DFT results

We ran DFT-PBE on ThCr2Si2-type LaCo2P2 and found that its net spin moment is 0.16 μB/atom. As measured, LaCo2P2 (I4/mmm) has a saturation moment per atom of 0.156 μB (tetragonal, magnetic measurement). We ran AM05 on GeSiO4 (Pnc2) and found that its volume is 8.5 Å3/atom. When Cd2STe (P3m1, #156) is calculated with DFT-PBEsol, the GH is 14.10 GPa, the Young's modulus (Voigt–Reuss–Hill average) is 38.57 GPa, the elastic stiffness c11 is 67.81 GPa, the elastic stiffness c12 is 40.35 GPa, the elastic stiffness c13 is 34.87 GPa and the elastic stiffness c33 is 80.59 GPa. When Ta2O5 (Cmmm, #65) (+1% biaxial strain parallel to (001)) is calculated with PET-OMat-S+D3(BJ) (machine-learned potential), the volume is 14.3 Å3/atom. In the lab, unstrained Ta2O5 (Pmmm) shows a volume of 12.73 Å³/atom (diffraction). We ran DFT-r2SCAN on In3AlSb4 (Pm, #6) and found that its volume is 33.7 Å3/atom. When Ti2NiZn (P4/mmm) (on the lattice of Ti2PtZn) is calculated with DFT-PBEsol, the density of states within about 0.2 eV of the Fermi energy is 1.242 states/eV per atom and the average electron speed at the Fermi level is 2.179 10⁵ m/s. We ran DFT-HSE06 on InGaSe2 (I222, #23) and found that its calculated direct band gap is 0.471 eV. When LiCoO2 (P4/mmm) is calculated with DFT-PBE (remark: doubtful), the density of states within about 0.2 eV of the Fermi energy is 0.656 states/eV per atom.